{"compound": "monoclinic NaSbS2", "space_group": "C2/c", "method": "DFT (PBEsol)", "enthalpy of formation [eV per atom]": -0.7}
{"compound": "mullite-type Mn2BiO5", "method": "DFT (PBE)", "enthalpy of formation [eV per atom]": -1.6}
{"compound": "tetragonal Cs5P5Se12", "space_group": "P-4", "method": "r2SCANh", "lattice constant a [Å]": 14.174, "cell length c [Å]": 7.624, "measured": "a = 13.968, c = 7.546 Å (292 K, diffraction)"}
{"compound": "AlB2-type MgB2", "method": "HSE06+D3", "elastic stiffness coefficient c33 [GPa]": 298, "elastic stiffness coefficient c44 [GPa]": 89.0, "elastic stiffness coefficient c66 [GPa]": 202}
{"compound": "scheelite-type WPbO4", "space_group": "I4_1/a", "method": "rev-vdW-DF2", "G_iso [GPa]": 26.2, "Young's modulus (isotropic average) [GPa]": 70.1, "ν (polycrystalline)": 0.338, "elastic stiffness coefficient c11 [GPa]": 110, "elastic stiffness coefficient c12 [GPa]": 67.6, "elastic stiffness coefficient c13 [GPa]": 51.3}
{"compound": "AlTa2C MAX phase", "space_group": "P6_3/mmc", "method": "HSE06 hybrid DFT", "G_iso [GPa]": 129, "Young's modulus (isotropic average) [GPa]": 320, "ν (polycrystalline)": 0.241, "elastic stiffness coefficient c11 [GPa]": 351, "elastic stiffness coefficient c12 [GPa]": 134, "elastic stiffness coefficient c13 [GPa]": 132, "measured": "shear modulus 121 GPa (polycrystal, experiment), Young's modulus 292 GPa (211 MAX phase), Poisson's ratio 0.2 (211 MAX phase)"}
{"compound": "Al2Mg3Si3O12 garnet", "method": "vdW-DF2", "enthalpy of formation [eV per atom]": -3.1, "measured": "formation enthalpy -6286.5 kJ/mol, or -3.2578 eV/atom (pyrope, 298 K, assessed for consistency with phase equilibria)"}
{"compound": "monoclinic EuKSiS4", "space_group": "P2_1", "method": "vdW-DF3-opt2", "net magnetization [μB/atom]": 0.9}